DFT results

## vanadium tungsten titanium silicide (VWTi₂Si₄) [Pmm2]
DFT (PBEsol) results
computed VBM–CBM gap: 0.00 eV

## Al2AsSb [P3m1], at 0.5 GPa
HSE06 hybrid DFT results
computed VBM–CBM gap: 0.99 eV

## RhAsSe [P213]
HSE06 hybrid DFT results
computed VBM–CBM gap: 1.56 eV

## BaTeF6 [Fm-3m]
DD-r2SCANH results
computed VBM–CBM gap: 8.34 eV

## indium aluminum arsenide (InAl₂As₃) [I4̄m2], on the lattice of InAl2P3
DFT (PBEsol) results
computed VBM–CBM gap: 1.11 eV

## Na3InI2Cl4 [P-1], +3% biaxial strain in the (001) plane, other dimensions held
GLLB-SC results
computed VBM–CBM gap: 3.83 eV

## scandium nickel phosphide (ScNi₂P₂) [P3̄m1]
M06-SX results
computed VBM–CBM gap: 0.00 eV

## KZn2BO3Cl2 [R32], +1.5% biaxial strain in the (0001) plane, other dimensions held
r2SCAN meta-GGA results
computed VBM–CBM gap: 4.34 eV
lab value: unstrained KZn2BO3Cl2 (R32): optical gap = 6.42 eV (UV absorption edge)